DFT results

When unstrained K2SeBr6 (Fm-3m) is measured, the volume is 30.91 Å³/atom (diffraction). When K2SeBr6 [Fm-3m] (+1% biaxial strain in the (001) plane) is calculated with PET-OMAD-S (machine-learned potential), the average volume per atom is 31.0 Å³ per atom.
When tetragonal PTO [P4mm] is calculated with GW (G0W0 from PBE), the calculated band gap E_g is 3.24 eV.
We ran PBE on ordered Mo₀.₅W₀.₅O₃ [P4mm] and found that its average volume per atom is 14.4 Å³ per atom.
We ran RPBE on CdAuGe₈ [Cmmm] and found that its calculated band gap E_g is 0.00 eV.
When K5NaTe3 [P-62m] is calculated with PBE, the calculated direct band gap is 1.121 eV.
In experiments on NaH (Fm-3m), the refractive index is 1.47 (B1, at 589 nm). We ran PBEsol on rock-salt sodium hydride and found that its mean electronic dielectric constant ε_∞ is 3.245, its n_∞ (orientational average) is 1.801 and its birefringence (n_e − n_o) is 0.000.
We ran PBEsol on CuYTe₂ [P3m1] ((10-10)-plane biaxial strain: +1.2%) and found that its min. optical phonon freq. at Γ (imag. as negative) is 68.49 cm-1.
We ran revTPSS on BeZrSi [P6₃/mmc] ((10-10)-plane biaxial strain: -0.75%) and found that its elastic strain energy is 1.389 meV per atom and its avg. in-plane stress (+ = tension) is -2.284 GPa.
We ran PBE+D3(BJ) on WNbSe₄ [P-6m2] and found that its unit cell dimension a is 3.348 Å, its lattice parameter c is 12.66 Å, its ρ_calc is 8.010 g/cc, its average nearest-neighbor distance ⟨d_NN⟩ is 2.563 Å, its min. W–1NN distance is 2.546 Å and its distance from tungsten to the furthest atom in its first coordination sphere is 2.546 Å.
When Ag2ZnSnS4 [Pmn21] is calculated with PBEsol, the ΔH_f is -0.40 eV atom⁻¹.
We ran PBEsol on AlFeO₃ [R32] (6 GPa) (remark: without LO-TO splitting) and found that its highest optical phonon frequency at Γ is 696 cm-1.
When TaAgLi₂O₄ [P-6m2] is calculated with PBEsol, the average volume per atom is 12.8 Å³ per atom.